## lithium disilicate (Li₂Si₂O₅) [Ccc2]
r2SCAN meta-GGA results
volume: 11.3 Å3/atom
experimental value: volume 11.23 Å³/atom (293 K, diffraction)

## CdYLa₆ [R32]
r2SCAN meta-GGA results
resistivity ρ at 300 K: 294.8 uOhm cm

## YSbSe₃ [Pnma]
r2SCAN meta-GGA results
formation energy: -1.20 eV atom⁻¹

## 413 MAX phase Ti₄AlN₃
r2SCAN meta-GGA results
volume: 11.2 Å3/atom
experimental value: volume 11.33 Å³/atom (diffraction)

## Be₄ZnSe₅ [I-4], (312) facet
r2SCAN meta-GGA results
surface energy σ: 0.52 J/m²

## TaSi2 [Cccm]
r2SCAN meta-GGA results
formation energy: -0.38 eV atom⁻¹
experimental value: TaSi2 (hexagonal, P6222): formation enthalpy -28.5 kcal/mol, or -0.412 eV/atom (298 K)

## CrGeO₃ [P-31m]
r2SCAN meta-GGA results
volume: 12.4 Å3/atom

## K2NiF4-type ZrBa₂O₄
r2SCAN meta-GGA results
ρ_calc: 6.02 g cm⁻³
formation energy with respect to competing phases: -9 meV per atom
cohesive energy of the solid: 6.40 eV atom⁻¹

## Be10O7N2 [P3m1], (11-21) surface
r2SCAN meta-GGA results
surface energy σ: 1.87 J/m²

## Sc₂YSe₃ [P-3m1]
r2SCAN meta-GGA results
shear modulus: 40 GPa
Young's modulus E: 105 GPa

## WZnN₂ [P6₃/mmc]
r2SCAN meta-GGA results
aa component of the lattice thermal conductivity tensor at 300 K (BTE with r2SCAN force constants): 22.28 W m-1 K-1
lattice thermal cond. κ_latt ∥ b (T = 300 K, r2SCAN, Boltzmann eq.): 22.28 W m-1 K-1
c-axis κ_lat at 300 K from first-principles Boltzmann transport (r²SCAN): 6.91 W m-1 K-1
mean free path above which phonons carry half of the heat at 300 K (Boltzmann transport, r²SCAN): 20.3 nm
direction-averaged phonon thermal conductivity of the isotopically pure crystal at 300 K from the Boltzmann transport equation with r2SCAN: 18.24 W m-1 K-1
Γ_4ph/Γ_total of heat-carrying phonons at 300 K (r2SCAN, BTE): 20.3 %

## Zr₂CH₂ [P-3m1]
r2SCAN meta-GGA results
net magnetization: 0.00 Bohr magnetons per atom

## Zn₂NdGe₂ [I4/mmm]
linear response in r2SCAN results
electron-phonon coupling constant λ: 0.84

## lead metaniobate (PbNb₂O₆) [Pbcn]
r2SCAN meta-GGA results
ρ_calc: 6.58 g cm⁻³
formation energy with respect to competing phases: 13 meV per atom
cohesive energy of the solid: 6.21 eV atom⁻¹
experimental value: PbNb2O6 (phase not stated): density 6.6 g/cm³ (298 K)

## BiInAuPt [P2₁/m]
r2SCAN meta-GGA results
volume: 22.8 Å3/atom

## Ag₃PTe₄ [Pmn2₁]
HSE06 hybrid DFT results
formation energy: -0.07 eV atom⁻¹